{"formula": "bismuth sulfide", "sg": "R-3m, no. 166", "case": "-2% [11-20] uniaxial strain", "xc": "PBE+D3(BJ)", "volume per atom [Å³ per atom]": 25, "experiment": "unstrained Bi2S3 (Pnma): volume 25.11 Å³/atom (diffraction)"}
{"formula": "RuCo3Si8", "sg": "R-3m, no. 166", "case": "pressure: 6 GPa", "xc": "GFN1-xTB (tight binding)", "volume per atom [Å³ per atom]": 14}
{"formula": "ZrTiN2", "sg": "R-3m, no. 166", "case": "+1% equibiaxial strain in (0001)", "xc": "PBEsol", "volume per atom [Å³ per atom]": 11}
{"formula": "Mo7CrN8", "sg": "P3m1, no. 156", "case": "+2.4% equibiaxial strain in (0001)", "xc": "SevenNet-l3i5 (machine-learned potential)", "volume per atom [Å³ per atom]": 10}
{"formula": "Hf2Nb2VC5", "sg": "R3m, no. 160", "case": "pressure: 1.5 GPa", "xc": "PBEsol", "volume per atom [Å³ per atom]": 11}
{"formula": "Pt4GeSi3", "sg": "Cmc21, no. 36", "xc": "AM05", "volume per atom [Å³ per atom]": 15}
{"formula": "bismuth oxyselenide", "sg": "I4/mmm, no. 139", "xc": "r2SCAN", "volume per atom [Å³ per atom]": 19, "experiment": "volume 18.49 Å³/atom (diffraction)"}
{"formula": "Fe6ZnGa", "sg": "P2/m, no. 10", "xc": "LDA", "volume per atom [Å³ per atom]": 11}
{"formula": "Ge3Si", "sg": "P-4m2, no. 115", "case": "-1% [001] uniaxial strain", "xc": "GFN1-xTB (tight binding)", "volume per atom [Å³ per atom]": 24}
{"formula": "CdHg3Zn2O6", "sg": "P3m1, no. 156", "case": "pressure: 6 GPa", "xc": "BLYP", "volume per atom [Å³ per atom]": 16}
{"formula": "chalcopyrite copper gallium diselenide", "xc": "WC", "volume per atom [Å³ per atom]": 22, "experiment": "volume 21.76 Å³/atom (293 K, diffraction)"}
{"formula": "diplatinum silicide", "sg": "P63/mmc, no. 194", "xc": "PBEsol", "remark": "doubtful: it relaxed to a cell whose proportions differ from the given one's by over 8%", "volume per atom [Å³ per atom]": 15, "experiment": "Pt2Si (I4/mmm): volume 15.49 Å³/atom (diffraction)"}
{"formula": "TiNbMo2", "sg": "Imm2, no. 44", "case": "+2.4% equibiaxial strain in (001)", "xc": "rev-vdW-DF2", "volume per atom [Å³ per atom]": 17}
{"formula": "Ca2TiSnO6", "sg": "P4/mmm, no. 123", "case": "pressure: 4 GPa", "xc": "PBEsol", "volume per atom [Å³ per atom]": 12}
{"formula": "In4NPSb2", "sg": "R3m, no. 160", "case": "pressure: 1 GPa", "xc": "PBE", "volume per atom [Å³ per atom]": 28}
{"formula": "SrCaTi2O6", "sg": "Fm-3m, no. 225", "xc": "RPBE", "volume per atom [Å³ per atom]": 12}